Calculated properties

BaSr₂Y₂Cu₂PtO₁₀ (Cm, no. 8) by HSE06 hybrid DFT => computed least direct gap 3.67 eV
Sr₈PtSi₂O₁₄ (C2, no. 5) by HSE06 hybrid DFT => computed least direct gap 4.09 eV
BaZnSbF (P4/nmm, no. 129) by HSE06 hybrid DFT => computed least direct gap 0.11 eV, computed band gap with spin-orbit coupling 0.00 eV
HgB4O7 (Pmn21) by HSE06 hybrid DFT => computed least direct gap 3.70 eV, computed band gap with spin-orbit coupling 3.54 eV, density 6.00 g/cm³, energy above competing phases 65 meV/atom
Sb₂TeSe₂ (R3̄m, no. 166) by HSE06 hybrid DFT => computed least direct gap 0.76 eV, computed band gap with spin-orbit coupling 0.51 eV
theta-alumina by HSE06 hybrid DFT => computed least direct gap 6.92 eV [measured: Al2O3 (α, R-3c): band gap = 8.8 eV (direct)]
Rb₂GeSe₃ (C2/m, no. 12) by HSE06 hybrid DFT => computed least direct gap 2.56 eV, computed band gap with spin-orbit coupling 2.44 eV
MgCdSi₂P₄ (I4̄, no. 82) by HSE06 hybrid DFT => computed least direct gap 2.12 eV, computed band gap with spin-orbit coupling 2.11 eV
Pb2WO5 (C2/m) by HSE06 hybrid DFT => computed least direct gap 4.29 eV, computed band gap with spin-orbit coupling 3.88 eV [measured: optical gap = 3.9 eV (at an unstated temperature, by ultraviolet and visible reflectance, on a powder); Pb2WO5 (C2/c): band gap = 3.4 eV (powder, UV/Vis reflectance edge)]
spinel cobalt gallate by r2SCANh => computed least direct gap 3.17 eV, density 6.06 g/cm³, energy above competing phases -45 meV/atom
thortveitite-type indium germanate by HSE06 hybrid DFT => computed least direct gap 3.82 eV [measured: band gap = 4.43 eV]
calcium metaniobate (CaNb₂O₆) (Pm3̄, no. 200) by HSE06 hybrid DFT => computed least direct gap 3.24 eV, computed band gap with spin-orbit coupling 3.20 eV, density 4.56 g/cm³, energy above competing phases 104 meV/atom [measured: CaNb2O6 (Pbcn): density = 4.72 g/cm³]
NaCuZrSe3 (Pnma) by HSE06 hybrid DFT => computed least direct gap 1.03 eV, computed band gap with spin-orbit coupling 0.99 eV [measured: optical gap = 1.0 eV (at an unstated temperature, by diffuse reflectance, on a powder)]
calcium sulfate (CaSO₄) (I4₁/amd, no. 141) by HSE06 hybrid DFT => computed least direct gap 8.03 eV
AgIn₂SbTe₂ (Cm, no. 8) by HSE06 hybrid DFT => computed least direct gap 0.61 eV, density 5.71 g/cm³, energy above competing phases 22 meV/atom
CuNbO₃ (C2/m, no. 12) by HSE06 hybrid DFT => computed least direct gap 2.43 eV, density 4.83 g/cm³, energy above competing phases 12 meV/atom [measured: smallest direct gap = 2.09 eV (powder, diffuse reflectance)]
BiCuTe₂ (P3m1, no. 156) by HSE06 hybrid DFT => computed least direct gap 1.04 eV
HoAgTe₂ (P4̄2₁m, no. 113) by HSE06 hybrid DFT (remark: 4f levels left out) => computed least direct gap 1.44 eV, computed band gap with spin-orbit coupling 1.36 eV
AgZn₃InS₅ (P1, no. 1) by HSE06 hybrid DFT => computed least direct gap 2.44 eV, computed band gap with spin-orbit coupling 2.44 eV
Na₂ZnF₄ (Pbam, no. 55) by HSE06 hybrid DFT => computed least direct gap 7.05 eV, density 3.62 g/cm³, energy above competing phases -4 meV/atom
Sr₂Cu(PO₄)₂ (C2/m, no. 12) by r2SCAN meta-GGA => computed least direct gap 1.95 eV
M'-lutetium tantalate (P2/c, no. 13) by r2SCAN meta-GGA => computed least direct gap 4.96 eV
SiTe2 (Fdd2) by HSE06 hybrid DFT => computed least direct gap 1.89 eV, computed band gap with spin-orbit coupling 1.68 eV
BiSb₃Se₆ (P2₁/m, no. 11) by r2SCANh => computed least direct gap 1.20 eV, density 5.87 g/cm³, energy above competing phases 24 meV/atom
CaCd₂ZnTe₄ (I4̄, no. 82) by HSE06 hybrid DFT => computed least direct gap 2.13 eV
Cd2Ta2O7 (Fd-3m) by HSE06 hybrid DFT => computed least direct gap 4.09 eV, computed band gap with spin-orbit coupling 3.62 eV [measured: band gap = 3.35 eV]
La₂Ta₂O₇Cl₂ (C2/m, no. 12) by HSE06 hybrid DFT => computed least direct gap 4.58 eV, computed band gap with spin-orbit coupling 4.49 eV
SnGe₂O₆ (C2/c, no. 15) by HSE06 hybrid DFT => computed least direct gap 4.33 eV, computed band gap with spin-orbit coupling 4.22 eV
NaAs (P2₁2₁2₁, no. 19) by HSE06 hybrid DFT => computed least direct gap 1.19 eV, computed band gap with spin-orbit coupling 1.12 eV
AuAsO₄ (C2/c, no. 15) by HSE06 hybrid DFT => computed least direct gap 3.77 eV, computed band gap with spin-orbit coupling 3.74 eV
Cu₂MgGeSe₄ (I4̄, no. 82) by HSE06 hybrid DFT => computed least direct gap 1.39 eV, computed band gap with spin-orbit coupling 1.33 eV, density 4.89 g/cm³, energy above competing phases 6 meV/atom
BST50 (BaSrTi₂O₆) (I4mm, no. 107) by HSE06 hybrid DFT => computed least direct gap 3.38 eV, computed band gap with spin-orbit coupling 3.38 eV, density 5.59 g/cm³, energy above competing phases 9 meV/atom [measured: Ba0.5Sr0.5TiO3 (alloy, Pm-3m): optical gap = 3.05 eV (film, spin-coated at 5500 rpm on Si(100), annealed 850 C, reflectance Tauc plot); BaSrTi2O6 (alloy, Pm-3m): smallest direct gap = 3.96 eV (film, optical transmittance)]